Computed values

1. monoclinic CoIrSi2 (space group P21): HSE03 calculated electronic band gap 0.00 eV
2. Ta6NbC7 (space group Immm), +1% biaxial strain in the (010) plane: PET-OMat-S (machine-learned potential) atomic volume 11.4 Å³/atom
3. tetragonal AsIn2P (space group P-4m2), +2.25% uniaxial strain along [001]: revPBE+D3(BJ) minimum optical phonon frequency ω_min at the Γ point (imaginary modes negative) 50.86 1/cm
4. orthorhombic GeSn (space group Pmna), +1% biaxial strain in the (001) plane, other dimensions held: PET-OMAD-S (machine-learned potential) energy difference ΔE with respect to the unstrained lattice 1.846 meV per atom, average in-plane stress (tensile positive) 1.020 GPa
5. PtAu (space group P4/mmm), -1% biaxial strain in the (110) plane: r2SCAN+rVV10 atomic volume 16.2 Å³/atom
6. tetragonal Al4GaP5 (space group I-4m2), -1% biaxial strain in the (001) plane: hybrid DFT (HSE06) calculated minimum direct band gap 2.492 eV
7. wurtzite AlSb (space group P63mc), -1.5% biaxial strain in the (0001) plane: PBE+D3(BJ) energy difference ΔE with respect to the unstrained lattice 5.118 meV per atom, average in-plane stress (tensile positive) -1.911 GPa
8. rhombohedral Ir6Pt (space group R-3m), +1% uniaxial strain along [0001], other dimensions held: DFT (PBE) calculated electronic band gap 0.00 eV
9. monoclinic CoGe2Ni3Si2 (space group Pm): DFT (PBEsol) atomic volume 12.3 Å³/atom
10. orthorhombic C3Hf2Ta (space group Immm): DFT (PBE) formation enthalpy -0.91 eV per atom
11. rhombohedral HgS2Sn (space group R3m): rev-vdW-DF2 formation enthalpy -0.22 eV per atom
12. rhombohedral InN5Sc3Y (space group R3m), +0.75% shear strain between [1-100] and [0001]: PET-OMat-S (machine-learned potential) energy difference ΔE with respect to the unstrained lattice 0.205 meV per atom, tangential stress 0.716 GPa
13. InGaAs2N4 (space group P3m1): PET-OMAD-S (machine-learned potential) bulk modulus K 124 GPa
14. cubic Al4As3P (space group P-43m): DFT-LDA atomic volume 21.8 Å³/atom
15. tetragonal CaO2RhS (space group P4/mmm): MACE-MPA-0 (machine-learned potential) atomic volume 15.7 Å³/atom
16. hexagonal BiCu4In (space group P-6m2), at 8 GPa: DFT (PBE) atomic volume 15.9 Å³/atom
17. Fe7Mo (space group Im-3m), on the lattice of Fe7Co: DFT (PBEsol) net magnetization 1.68 μB per atom
18. rhombohedral CuO3Ta (space group R-3c): MACE-MPA-0 (machine-learned potential) bulk modulus K 205 GPa
19. monoclinic O6SbSr2V (space group Pm): DFT (PBE) DOS within ~0.2 eV of E_F 0.170 states/eV per atom, spin polarization around the Fermi energy 71.79 %, maximum local spin moment 0.633 μ_B
20. rhombohedral yttrium orthoferrite (space group R-3): DFT (r2SCAN) maximum local spin moment 3.985 μ_B
21. tetragonal Na2NbO6Ta (space group P4/mmm): BLYP calculated minimum direct band gap 2.072 eV
22. orthorhombic GeO3Si (space group Amm2): DFT (PBE) minimum optical phonon frequency ω_min at the Γ point (imaginary modes negative) -61.25 1/cm, average ε_∞ 4.563, directionally averaged long-wavelength refractive index 2.136
23. tetragonal Se5SnW (space group I4mm): DFT (PBEsol) atomic volume 45.0 Å³/atom
24. monoclinic Al3B3N8Y2 (space group Pm), on the lattice of In2Al3B3N8: r2SCANh calculated electronic band gap 2.44 eV
25. orthorhombic O6Si2Zr (space group C222), +4.5% biaxial strain in the (001) plane, other dimensions held: DFT (PBE) mean NN distance 1.703 angstrom, minimum first-shell distance around O 1.664 angstrom, distance from oxygen to the furthest atom in its first coordination sphere 1.668 angstrom
26. wurtzite zinc sulfide: DFT (PBEsol) Hill shear modulus 32.40 GPa, E_VRH 84.52 GPa, elastic stiffness c11 114.0 GPa, elastic stiffness c12 51.46 GPa, elastic stiffness c13 44.63 GPa [experimental value: shear modulus 33.3 GPa (single crystal), Young's modulus 87.3 GPa (single crystal), C11 124 GPa (single crystal, ultrasonic), C12 66.3 GPa, C13 50.9 GPa]
27. tin diselenide, 2D slab, -1.2% biaxial strain in its plane: HSE06@PBE E_vac − E_CBM 5.04 eV
28. trigonal PbSiSn (space group P3m1): DFT (PBE) formation enthalpy 0.26 eV per atom
29. orthorhombic Ag3Al5 (space group Amm2): PET-OMat-S (machine-learned potential) bulk modulus K 79 GPa
30. orthorhombic vanadium dioxide (space group Pbca): PET-OMat-S (machine-learned potential) atomic volume 10.8 Å³/atom [experimental value: VO2 (P21/c): volume 9.84 Å³/atom (diffraction)]
31. rhombohedral Cu2GaO8Sc3 (space group R-3m), +3% biaxial strain in the (11-20) plane: MACE-MPA-0 (machine-learned potential) energy difference ΔE with respect to the unstrained lattice 15.54 meV per atom, average in-plane stress (tensile positive) 6.794 GPa
32. Se4SnV, 2D slab, +1% uniaxial strain in its plane, at right angles to a shortest lattice vector: DFT (r2SCAN) DOS within ~0.2 eV of E_F 0.356 states/eV per atom